Pt2Al3 (P-3m1) by r2SCAN → unit-cell parameter a 4.207 Å, lattice constant c 5.194 Å, crystal density 9.828 g/cc, mean NN distance 2.513 Å, shortest center-to-vertex distance in the Pt coordination polyhedron 2.496 Å, d_max from Pt to its first coordination shell 2.983 Å [measured: a = 4.209 Å (hexagonal); Pt2Al3 (phase not stated): density = 9.862 g/cm³ (phase stable below 1794 K, X-ray)]
wolframite-type iron(II) tungstate, no spin by PBEsol → unit-cell parameter a 4.356 Å, b lattice parameter 5.511 Å, lattice constant c 4.897 Å, crystal density 8.579 g/cc, mean NN distance 1.900 Å [measured: FeWO4 (P2/c): a = 4.742, b = 5.722, c = 4.971 Å (synchrotron powder XRD, on the paper's own axes); FeWO4 (ferberite, P2/c): density = 7.5 g/cm³ (specific gravity)]
Lu4Mn3O12 (I4/mmm) by PBE+U → unit-cell parameter a 3.691 Å, lattice constant c 32.00 Å
LaCo4B4 (P42/n) by PBE → unit-cell parameter a 7.115 Å, lattice constant c 3.797 Å [measured: a = 7.151, c = 3.811 Å (298 K)]
Cu4AlGa3O8 (P-3m1) by PBE → unit-cell parameter a 2.986 Å, lattice constant c 23.08 Å, crystal density 5.764 g/cc, mean NN distance 1.906 Å, shortest center-to-vertex distance in the Ga coordination polyhedron 2.009 Å, d_max from Ga to its first coordination shell 2.009 Å
K2MnAlF7 (Imma) by PBE+U → unit-cell parameter a 7.641 Å, b lattice parameter 10.68 Å, lattice constant c 8.013 Å
In8P3As5 (R3m) by PBEsol → unit-cell parameter a 4.252 Å, lattice constant c 83.25 Å, crystal density 5.296 g/cc, mean NN distance 2.588 Å
Zr5CN4 (C2/m), +1.6% biaxial strain in the (100) plane by r2SCAN → unit-cell parameter a 10.76 Å, b lattice parameter 3.314 Å, lattice constant c 8.124 Å, crystal density 6.934 g/cc, mean NN distance 2.290 Å, shortest center-to-vertex distance in the Zr coordination polyhedron 2.271 Å
HfZrTa2Te8 (P2/m) by PBE+D3(BJ) → unit-cell parameter a 6.498 Å, b lattice parameter 3.743 Å, lattice constant c 13.18 Å, crystal density 8.559 g/cc, mean NN distance 2.829 Å, cell angle beta (conventional cell) 90.14 °
SrAl6HfO12 (C2), +0.75% biaxial strain in the (001) plane by PBE → unit-cell parameter a 10.44 Å, b lattice parameter 9.201 Å, lattice constant c 5.896 Å, crystal density 3.994 g/cc, mean NN distance 1.813 Å, shortest center-to-vertex distance in the O coordination polyhedron 1.705 Å
NbWS4 (P-6m2) by PBE+D3(BJ) → unit-cell parameter a 3.227 Å, lattice constant c 12.01 Å, crystal density 6.212 g/cc, mean NN distance 2.436 Å, shortest center-to-vertex distance in the W coordination polyhedron 2.421 Å, d_max from W to its first coordination shell 2.421 Å
KFeSe2 (C2/c), +1.5% biaxial strain in the (001) plane by PBE (remark: not the ground state) → unit-cell parameter a 7.447 Å, b lattice parameter 11.87 Å, lattice constant c 5.574 Å, crystal density 3.695 g/cc, mean NN distance 2.617 Å, shortest center-to-vertex distance in the K coordination polyhedron 3.465 Å
rocksalt lanthanum antimonide (Fm-3m) by PBE → unit-cell parameter a 6.546 Å, crystal density 6.173 g/cc, mean NN distance 3.273 Å, shortest center-to-vertex distance in the Sb coordination polyhedron 3.273 Å, d_max from Sb to its first coordination shell 3.273 Å [measured: a = 6.48 Å (NaCl type (B1))]
Bi6TeSe5 (P3m1), -0.5% biaxial strain in the (0001) plane by PBE+D3(BJ) → unit-cell parameter a 4.237 Å, lattice constant c 22.93 Å, crystal density 8.276 g/cc, mean NN distance 2.949 Å, shortest center-to-vertex distance in the Bi coordination polyhedron 2.872 Å, d_max from Bi to its first coordination shell 3.406 Å
LaYAl2S6 (R32), -2.4% biaxial strain in the (0001) plane by PBEsol → unit-cell parameter a 6.513 Å, lattice constant c 15.50 Å, crystal density 4.148 g/cc, mean NN distance 2.417 Å, shortest center-to-vertex distance in the Y coordination polyhedron 2.643 Å, d_max from Y to its first coordination shell 2.643 Å
MnCrGa2 (Fm-3m) by LDA → unit-cell parameter a 5.837 Å, crystal density 8.227 g/cc, mean NN distance 2.528 Å, shortest center-to-vertex distance in the Cr coordination polyhedron 2.528 Å, d_max from Cr to its first coordination shell 2.528 Å
K2MgH4 (I4/mmm), +2.4% biaxial strain in the (001) plane by PBEsol → unit-cell parameter a 4.087 Å, lattice constant c 13.25 Å, crystal density 1.598 g/cc, mean NN distance 2.219 Å, shortest center-to-vertex distance in the H coordination polyhedron 1.981 Å, d_max from H to its first coordination shell 2.044 Å [measured: unstrained K2MgH4 (I4/mmm): a = 4.036, c = 13.592 Å (diffraction)]
IrCoAl2 (P4/mmm) by PBEsol → unit-cell parameter a 2.923 Å, lattice constant c 5.789 Å, crystal density 10.25 g/cc, mean NN distance 2.498 Å, shortest center-to-vertex distance in the Al coordination polyhedron 2.473 Å, d_max from Al to its first coordination shell 3.074 Å
WCr3O8 (Pm), -1.5% biaxial strain in the (001) plane by PBE → unit-cell parameter a 4.752 Å, b lattice parameter 2.897 Å, lattice constant c 9.649 Å, crystal density 5.849 g/cc, mean NN distance 1.901 Å, shortest center-to-vertex distance in the O coordination polyhedron 1.844 Å
β-bismuth monoiodide, started as C2/m (form 1) by PBE+D3(BJ) → unit-cell parameter a 14.56 Å, b lattice parameter 4.372 Å, lattice constant c 10.48 Å, crystal density 7.074 g/cc, mean NN distance 3.089 Å, cell angle beta (conventional cell) 109.0 ° [measured: a = 14.353, b = 4.423, c = 10.476 Å (beta, monoclinic base-centred, single crystal, 296 K, single-crystal X-ray diffraction, on the paper's own axes)]
GeScInSe4 (I-4m2), -3% uniaxial strain along [001] by PBEsol → unit-cell parameter a 5.501 Å, lattice constant c 10.61 Å, crystal density 5.670 g/cc, mean NN distance 2.644 Å, shortest center-to-vertex distance in the In coordination polyhedron 2.697 Å, d_max from In to its first coordination shell 2.750 Å
hcp Ag (P63/mmc), -1.5% biaxial strain in the (11-20) plane by r2SCAN → unit-cell parameter a 2.890 Å, crystal density 10.45 g/cc, ε⊥ (normal to the (11-20) plane) 1.712 % [measured: unstrained Ag (Fm-3m): density = 10.5 g/cm³ (pure); unstrained Ag (P63/mmc): a = 2.93, c = 4.79 Å (diffraction)]
YGa2Al3N6 (P3m1), +1% biaxial strain in the (11-20) plane by PBE → unit-cell parameter a 3.272 Å, lattice constant c 16.09 Å, crystal density 4.415 g/cc, mean NN distance 1.959 Å, shortest center-to-vertex distance in the Ga coordination polyhedron 1.987 Å, d_max from Ga to its first coordination shell 2.004 Å
FeNbS4 (P-6m2), +4.5% biaxial strain in the (0001) plane by rev-vdW-DF2 → unit-cell parameter a 3.392 Å, lattice constant c 11.29 Å, crystal density 4.087 g/cc, mean NN distance 2.408 Å, shortest center-to-vertex distance in the S coordination polyhedron 2.325 Å, d_max from S to its first coordination shell 2.492 Å